DFT results

Compound  Space group  System  Method  Remark  Result  lab value
monoclinic Ca$_3$Zn$_2$Ga$_9$  C2/m  barium-on-calcium substitution (BaCa) (12-fold site), sublattice concentration 1/6  r²SCAN+SOC  doubtful: it includes the strain energy of another functional's geometry  substitution energy E$_{sub}$ 0.40 eV  -
rhombohedral Mg$_2$Cd$_3$SSe$_4$(11-20)  R3m  6.3 Å thick layer  HISS  -  computed VBM–CBM gap 3.19 eV  -
monoclinic CoPTe(010)  P2$_1$/c  14.4 Å thick layer  r²SCAN+rVV10  -  ionization energy 4.85 eV  -
β-gallium selenide  P6$_3$/mmc  platinum-on-selenium substitution (PtSe), sublattice concentration 1/16  DD-r²SCANH  -  computed largest gap near E$_F$ 1.601 eV; computed energy gap between occupied and unoccupied states 1.601 eV  undoped GaSe (P63/mmc): band gap 2.0 eV
tetragonal Hf$_2$ZrNi  P4/mmm  yttrium-on-hafnium substitution (YHf), sublattice concentration 1/16  hybrid DFT (HSE06)  -  mean density of states in a window of roughly ±0.4 eV centred on E$_F$ 0.790 states/eV per atom  -
orthorhombic Mo$_2$WPt$_6$Ni$_3$  Cmmm  -  EAM (force field)  -  compression modulus 190 GPa  -
monoclinic Sn$_4$Ge$_4$SSe$_7$  Pm  neutral vacancy on the tin sublattice (VSn) (site 3 of 3), cell size N$_{atoms}$ = 32  DD-r²SCANH  -  computed largest gap near E$_F$ 0.576 eV; computed energy gap between occupied and unoccupied states 0.576 eV  -
monoclinic niobium diarsenide  C2/m  iron-on-arsenic substitution (FeAs) (8-fold site), sublattice concentration 1/24  hybrid DFT (HSE06)  -  computed energy gap between occupied and unoccupied states 0.000 eV; net magnetic moment of the simulation cell (spin only) 1 μ_B; maximum local spin moment 3.131 μ_B  -
orthorhombic InGa$_5$As$_4$Sb$_2$  Pmm2  zinc-on-gallium substitution (ZnGa) (site 3 of 5), sublattice concentration 1/10  SOGGA11  -  substitution energy E$_{sub}$ 0.21 eV  -
rhombohedral sodium manganese trichloride  R-3  -  DFT (PBEsol)  -  a-axis lattice constant 6.520 angstrom; lattice constant c 18.50 angstrom  a = 6.591, c = 18.627 Å (ilmenite type, single crystal, single-crystal X-ray diffraction)
ZnYInGeN4  C2  -  mBJ  -  median of the optical transition energies 7.094 eV  -
monoclinic Hf$_3$ZrNi$_6$  Cm  -  hybrid DFT (HSE06)  -  mean density of states in a window of roughly ±0.4 eV centred on E$_F$ 0.659 states/eV per atom; energy relative to the composition-weighted average of Zr$_2$Ni$_3$ and Hf$_2$Ni$_3$ in their Cmce forms -2.828 meV/atom  -
rhombohedral Au$_8$AgZn$_6$(0001)  R-3  10.6 Å thick layer  DFT (PBEsol)  -  γ$_{surf}$ 0.84 J/m²  -
monoclinic AgCdGaTe$_3$(010)  Cm  6.7 Å thick layer  DFT (PBEsol)  -  ionization energy 5.09 eV  -
triclinic La$_6$IrP$_2$Se$_3$  P-1  tellurium-on-selenium substitution (TeSe) (site 2 of 2), sublattice concentration 1/9  hybrid DFT (HSE06)  -  substitution energy E$_{sub}$ 0.91 eV  -
n = 3 Ruddlesden–Popper Sr$_4$Ti$_3$O$_{10}$  -  gallium-on-titanium substitution (GaTi) (site 2 of 2), 16.7% Ga doping  PBEsol0  doubtful: the cells may be in different spin or electronic states, so their differences needn't come from the stated change  computed largest gap near E$_F$ 3.101 eV  Sr4Ti3O10 (I4/mmm): band gap 3.39 eV (film, 49.3 nm, in the basal plane, ellipsometry and reflectivity)